Computed values

KMnSb in P4/nmm by DFT (PBEsol) → volume 27.6 Å³ per atom [expt.: volume 29.00 Å³/atom (diffraction)]
Y4Rh3Pt in P4/mmm, +3% biaxial strain in the (110) plane by PET-MAD-S 1.6 (machine-learned potential) → volume 20.9 Å³ per atom
TiNbRh2Cu in Ama2 by GAM → volume 16.0 Å³ per atom
B1 indium nitride by DFT (PBEsol) → volume 12.6 Å³ per atom [expt.: InN (P63mc): volume 15.39 Å³/atom (diffraction)]
CaMgSb in I4/mmm by DFT (PBEsol) → volume 26.1 Å³ per atom
SrY2F8 in P4/mmm by r2SCAN meta-GGA → volume 15.4 Å³ per atom
Mg4Pb3S6Se in R3m by r2SCAN meta-GGA → volume 27.7 Å³ per atom
InBi4Se7 in P-3m1, +2% biaxial strain in the (0001) plane by GFN1-xTB (tight binding) → volume 25.7 Å³ per atom